Simulation summary

formula  symmetry  case  functional  remark  result  experiment
FeSi-type ruthenium monosilicide  P213, no. 198  [110] axis strained uniaxially by +1.6%  r²SCAN  -  mean atomic volume 13.1 Å^3/atom  -
H1 Li2 P1 Se4  P1, no. 1  -  evGW@r²SCAN  -  computed smallest valence-to-conduction band gap at the same k-point 3.838 eV  -
ordered Mg0.2Zn0.8S0.6Se0.4  I-4m2, no. 119  -  r²SCAN  -  effective mass of electrons 0.18 m_0  -
Mn1 O4 Rb3  I-42m, no. 121  at 1 GPa  PBEsol  -  mean atomic volume 19.8 Å^3/atom  -
cubic double perovskite BYNO  -  [111] axis strained uniaxially by +1%  LDA  -  computed electronic band gap 2.98 eV  unstrained Ba2YNbO6 (Fm-3m): band gap = 3.8 eV (powder, diffuse reflectance)
NbMoCo  Cm  at 5 GPa  r²SCAN  -  density of electronic states g(E) within roughly 0.4 eV on either side of the Fermi level 0.956 states/eV per atom  -
ordered In0.75Ga0.25P0.25As0.75  P3m1, no. 156  -0.75% isotropic strain within the (0001) plane  r²SCAN  -  mean atomic volume 26.1 Å^3/atom  -
CuCd2GaS4  I-42m  -1% uniaxial strain along [001]  r²SCAN  -  effective mass of electrons 0.15 m_0  -
CO2 (carbon dioxide)  P42/mnm, no. 136  starting from the P41212 structure  HSE06+D3  -  energy difference ΔE with respect to the P42/mnm phase -0.17 meV/atom  -
F1 O4 Rb3 Se1  I4/mcm, no. 140  in the K3SeO4F lattice  HSE06  -  computed smallest valence-to-conduction band gap at the same k-point 6.578 eV  -
Ir1 Mn3  I4/mmm, no. 139  +1.2% isotropic strain within the (001) plane  r²SCAN  doubtful  net magnetic moment μ 0.44 μB per atom  -
F3 Ga1 H3 N1  Aem2, no. 39  +0.75% isotropic strain within the (010) plane  HSE06@PBE  -  computed smallest valence-to-conduction band gap at the same k-point 7.628 eV  -